Computed values

We ran revTPSS on Ag7PbP3S12 (P21/c) (remark: it relaxed far from the starting structure) and found that its lattice constant a is 10.674 Å, its b lattice parameter is 9.731 Å, its c is 21.423 Å and its interaxial angle β is 118.31 deg.
Experimentally, InSb2Se4Br (C2/m) has a = 20.772, b = 4.002, c = 11.939 Å (293 K, X-ray diffraction, on the paper's own axes). We ran DFT (PBE) on InSb₂Se₄Br (C2/m, No. 12) and found that its lattice constant a is 21.611 Å, its b lattice parameter is 4.061 Å and its interaxial angle β is 120.50 deg.
In experiments on Mg4Nb2O9 (P-3c1), a = 5.161, c = 14.028 Å (diffraction). When corundum-type Mg₄Nb₂O₉ is calculated with revPBE+D3, the lattice constant a is 5.167 Å and the c is 13.986 Å.
Experiment gives TiBr4 (Pa-3) a = 11.27 Å (D1_1 (SnI4 type), diffraction). We ran RPBE on cubic titanium tetrabromide (remark: it relaxed far from the starting structure) and found that its lattice constant a is 13.503 Å.
In experiments on YAl3 (P63/mmc), a = 6.299, c = 4.584 Å (hexagonal, low-temperature). When D019 yttrium trialuminide is calculated with LAK, the lattice constant a is 6.354 Å and the c is 4.543 Å.
In experiments on Fe2Ge3 (P-4c2), a = 5.585, c = 8.94 Å. We ran r2SCAN+D3 on Fe2Ge3 (P-4c2) and found that its lattice constant a is 5.535 Å and its c is 8.960 Å.
As measured, BaSe (Fm-3m) has a = 6.59 Å (powder, X-ray diffraction). When rock-salt barium selenide is calculated with r2SCAN+D3, the lattice constant a is 6.611 Å.
Measurements on Ba3Tb2P4S16 (Pbcn) find a = 19.113, b = 10.261, c = 12.616 Å (293 K, diffraction, on the paper's own axes). When Ba₃Tb₂P₄S₁₆ (Pbcn, No. 60) is calculated with r2SCAN meta-GGA, the lattice constant a is 19.291 Å, the b lattice parameter is 10.359 Å and the c is 12.725 Å.
In the lab, Ba5In4Te4S7 (Imm2) shows a = 4.376, b = 39.11, c = 7.345 Å (293 K, diffraction, on the paper's own axes). When Ba₅In₄Te₄S₇ (Imm2, No. 44) is calculated with revTPSS, the lattice constant a is 4.404 Å, the b lattice parameter is 39.161 Å and the c is 7.385 Å.
Experiment gives Ni2MnGa (Fm-3m) a = 5.83 Å (L2_1 Heusler). We ran rev-vdW-DF2 on austenitic Ni₂MnGa and found that its lattice constant a is 5.766 Å.
In experiments on HfCo2 (Fd-3m), a = 6.896 Å (C15, 298 K). When cubic Laves phase HfCo₂ is calculated with revPBE+D3, the lattice constant a is 6.793 Å.
As measured, CaCO3 (R-3c) has a = 4.995, c = 16.92 Å. When calcite calcium carbonate is calculated with revPBE, the lattice constant a is 5.084 Å and the c is 17.603 Å.
In the lab, Ti4Ni2O (Fd-3m) shows a = 11.328 Å (diffraction). We ran AM05 on eta-Ti₄Ni₂O and found that its lattice constant a is 11.176 Å.
When TmAu2 (I4/mmm) is measured, a = 3.648, c = 8.9 Å (MoSi2 type). When TmAu₂ (I4/mmm, No. 139) is calculated with DFT (PBE), the lattice constant a is 3.702 Å and the c is 8.994 Å.
Measurements on CuNb3O8 (P21/c) find a = 7.536 Å (powder X-ray diffraction, on the paper's own axes). We ran r2SCAN+D4 on CuNb3O8 (P21/c) and found that its lattice constant a is 7.500 Å, its b lattice parameter is 5.038 Å, its c is 15.274 Å and its interaxial angle β is 107.41 deg.
Experiment gives ZrC (Fm-3m) a = 4.68 Å (fcc, pyrolytic deposit). We ran r2SCANh on cubic zirconium monocarbide and found that its lattice constant a is 4.706 Å.